First-principles data

1. rock-salt KBr (Fm-3m): rVV10 (remark: without LO-TO splitting) top optical phonon 124 cm⁻¹ [experiment: KBr (Fm-3m): highest zone-centre phonon 115 cm⁻¹ (film, far-infrared transmission)]
2. KCl: r2SCAN+D3 (remark: without LO-TO splitting) top optical phonon 154 cm⁻¹ [experiment: highest zone-centre phonon 145.4 cm⁻¹]
3. rutile ZnF2 (P42/mnm): HSEsol (remark: without LO-TO splitting) top optical phonon 531 cm⁻¹ [experiment: highest zone-centre phonon 522 cm⁻¹ (polarized Raman scattering at room temperature)]
4. NaCl-type YbS: r2SCAN-L (remark: without LO-TO splitting) top optical phonon 222 cm⁻¹ [experiment: zone-centre TO phonon 199 cm⁻¹ (IR)]
5. cubic perovskite KMgF3: PBE+D3 (remark: without LO-TO splitting) top optical phonon 451 cm⁻¹ [experiment: highest zone-centre phonon 457 cm⁻¹ (at room temperature, by far-infrared reflectivity, on a single crystal)]
6. wurtzite AlN (P63mc): PBEsol, harmonic, on the crystal relaxed again in that (remark: without LO-TO splitting) top optical phonon 713 cm⁻¹ [experiment: AlN (F-43m): highest zone-centre phonon 646 cm⁻¹ (film, infrared spectroscopic ellipsometry)]
7. monoclinic ZnWO4: HSEsol (remark: without LO-TO splitting) top optical phonon 940 cm⁻¹ [experiment: highest zone-centre phonon 906.9 cm⁻¹ (Raman scattering)]
8. B1 CaS: AM05 (remark: without LO-TO splitting) top optical phonon 223 cm⁻¹ [experiment: highest zone-centre phonon 229 cm⁻¹ (single crystal, infrared reflection)]
9. V2AlC MAX phase: vdW-DF-cx (remark: without LO-TO splitting) top optical phonon 715 cm⁻¹
10. monoclinic Ga2S3 (Cc): HSEsol (remark: without LO-TO splitting) top optical phonon 415 cm⁻¹ [experiment: highest zone-centre phonon 407 cm⁻¹ (powder, Raman scattering)]
11. K2CrO4 (Pnma): RPBE (remark: it relaxed far from the starting structure; without LO-TO splitting) top optical phonon 912 cm⁻¹
12. tetragonal BiOI (P4/nmm): vdW-DF-cx (remark: without LO-TO splitting) top optical phonon 430 cm⁻¹
13. sylvanite AgAuTe4: RPBE (remark: without LO-TO splitting) top optical phonon 160 cm⁻¹ [experiment: highest zone-centre phonon 158 cm⁻¹ (300 K, polarized Raman)]
14. rhombohedral Bi2Te3: optB88-vdW (remark: without LO-TO splitting) top optical phonon 136 cm⁻¹ [experiment: highest zone-centre phonon 133 cm⁻¹ (rhombohedral, 300 K, Raman)]
15. Ta4AlC3 MAX phase: rev-vdW-DF2 (remark: without LO-TO splitting) top optical phonon 713 cm⁻¹ [experiment: highest zone-centre phonon 685 cm⁻¹ (α, highest Raman-active mode, E1g, Raman spectroscopy)]
16. Cu3N (Pm-3m): PET-OMat, harmonic, on a structure that the potential relaxed and DFT didn't (remark: without LO-TO splitting) top optical phonon 640 cm⁻¹ [experiment: Cu3N (cubic anti-ReO3, Pm-3m): highest zone-centre phonon 629.1 cm⁻¹ (film, FTIR reflectivity and transmissivity)]
17. MnWO4 (P2/c): r2SCAN0 (remark: without LO-TO splitting) top optical phonon 930 cm⁻¹ [experiment: highest zone-centre phonon 885 cm⁻¹ (Raman and IR spectroscopy)]
18. RbClO3 (R3m): GGA-PBE (remark: without LO-TO splitting) top optical phonon 905 cm⁻¹
19. CuFeS2 (I-42d): PET-OMat, harmonic, on a structure that the potential relaxed and DFT didn't (remark: without LO-TO splitting) top optical phonon 340 cm⁻¹
20. YbTe (Fm-3m): SCAN (remark: without LO-TO splitting) top optical phonon 118 cm⁻¹ [experiment: zone-centre TO phonon 98 cm⁻¹ (IR)]
21. wurtzite CdS: PBE+D3 (remark: without LO-TO splitting) top optical phonon 294 cm⁻¹ [experiment: CdS (F-43m): highest zone-centre phonon 246 cm⁻¹ (film, 4.1 nm, 100 K, in situ resonant Raman)]
22. BiMnO3 (C2/c): MS2 (remark: without LO-TO splitting) top optical phonon 598 cm⁻¹ [experiment: highest zone-centre phonon 637.4 cm⁻¹ (300 K, Raman scattering)]
23. brucite Mg(OH)2 (P-3m1): r2SCAN+rVV10 (remark: without LO-TO splitting) top optical phonon 3823 cm⁻¹ [experiment: highest zone-centre phonon 3698 cm⁻¹ (brucite, A2u O-H stretching mode, IR-active)]
24. K3GdF6 (P2_1/c): PBEsol, harmonic, on the crystal relaxed again in that (remark: without LO-TO splitting) top optical phonon 453 cm⁻¹